Task: estimate the vdW-DF-cx result for SnO2 (P42/nmc) (on the lattice of ZrO2).
Answer: frequency of the lowest Γ-point optical mode (negative values denote imaginary frequencies) 86.66 cm^-1

Task: estimate the LDA result for Cs2BrI (P4/mmm).
Answer: volume 38 A^3/atom

Q: What does PBE give for V3C2F (P-4m2) (on the lattice of Ti3C2F)?
A: The mean nearest-neighbour distance is 2.173 Å and the mean first-shell distance ⟨R⟩ for the V site is 2.214 Å.

Task: estimate the PBEsol result for Ge2BiSbTe5 (Cm) (remark: doubtful: the gap is so narrow that the bands may be crossed or inverted).
Answer: computed smallest direct gap 0.247 eV

Q: What does PBE give for Fe2OF3 (Cmcm) (-1% biaxial strain in the (001) plane) (remark: not the ground state)?
A: The net spin moment is 1.5 μB/atom.

Q: What does PET-MAD-S 1.6 (machine-learned potential) give for HfZrTaN3 (hafnium zirconium tantalum nitride) (P3m1) (at 5 GPa)?
A: The volume is 11 A^3/atom.

Task: estimate the SevenNet-0 (machine-learned potential) result for TaNbS5 (tantalum niobium sulfide) (Amm2) (remark: doubtful: it relaxed to a cell whose proportions differ from the given one's by over 8%; without LO-TO splitting).
Answer: ω_max(Γ) 427 cm^-1

Q: What does r2SCAN give for IrSi (Pm-3m)?
A: The D(E) averaged from about 0.2 eV below to about 0.2 eV above EF is 1.093 states/eV per atom.

Task: estimate the BLYP result for a freestanding sheet of HfSiTe (remark: doubtful).
Answer: D(E) averaged from about 0.2 eV below to about 0.2 eV above EF 0.308 states/eV per atom

Q: What does PBEsol give for SnGe9 (tin germanide) (R3m)?
A: The cell length a is 4.078 Å, the c-axis length is 50.01 Å, the D_calc is 5.341 g/cm3 and the mean nearest-neighbour distance is 2.473 Å.

Task: estimate the PBE result for BaCaSn2O6 (barium calcium tin oxide) (Imm2) (on the lattice of BaCaTi2O6).
Answer: computed smallest direct gap 2.135 eV

Q: What does PBE give for BaTi2SnS6 (barium titanium tin sulfide) (P4/mmm) (at 0.5 GPa)?
A: The cell length a is 4.794 Å, the c-axis length is 9.505 Å, the D_calc is 4.136 g/cm3, the mean nearest-neighbour distance is 2.574 Å, the minimum first-shell coordination distance d_min of S is 2.348 Å and the longest S bond length in the first coordination shell is 2.404 Å.

Q: What does AM05 give for WCo2Si (tungsten cobalt silicide) (Fm-3m)?
A: The computed energy band gap is 0.0 eV.

Q: What does r2SCAN give for Cd3SSeTe (Imm2) (on the lattice of Hg3SSeTe)?
A: The mean nearest-neighbour distance is 2.667 Å and the average Cd-site bond length (4 nearest neighbors) is 2.704 Å.

Q: What does PBE+D3(BJ) give for CdHgSeTe (P3m1) (-0.5% uniaxial strain along [0001])?
A: The computed energy band gap is 0.0 eV.

Task: estimate the LDA result for beta-BiI (+1.2% biaxial strain in the (100) plane).
Answer: conduction-band effective mass 0.12 m₀
Experimentally, BiI (C2/m) has an electron mass of 0.15 m_e (2.6e+18 carriers per cm³, in the basal plane, Shubnikov-de Haas cyclotron mass).

Task: estimate the PBEsol result for SiGe (Ama2) (+1% uniaxial strain along [010]) (remark: without LO-TO splitting).
Answer: ω_max(Γ) 466 cm^-1
In experiments on Si0.5Ge0.5 (diamond-type random alloy, Fd-3m), the highest zone-centre phonon is 490 cm⁻¹ (film, 300 K, Raman scattering).

Q: What does PBE+D4 give for Li2CdSiSe4 (I-4) (remark: without LO-TO splitting)?
A: The ω_max(Γ) is 408 cm^-1.

Q: What does rev-vdW-DF2 give for RuO4 (ruthenium oxide) (C2/c) (+1.5% biaxial strain in the (100) plane, other dimensions held)?
A: The total energy per atom referenced to zero strain is -0.123 meV per atom and the mean in-plane stress σ∥ (positive = tensile) is 0.362 GPa.

Q: What does PBEsol give for NiTi2 (Fm-3m)?
A: The ΔEf is 0.1 eV atom⁻¹.
When NiTi2 (Fd-3m) is measured, the formation enthalpy is -83.68 kJ/mol (298 K).

Task: estimate the r2SCAN result for In4Ga2P3As3 (Cm).
Answer: conduction-band effective mass 0.06 m₀

Task: estimate the MACE-MPA-0 (machine-learned potential) result for Ga5AlN6 (gallium aluminum nitride) (P3m1) (-2.4% biaxial strain in the (0001) plane).
Answer: volume 11 A^3/atom

Task: estimate the PBEsol result for cubic BaMoO3.
Answer: volume 13 A^3/atom

Task: estimate the optB88-vdW result for purple gold (AuAl2) (remark: without LO-TO splitting).
Answer: ω_max(Γ) 246 cm^-1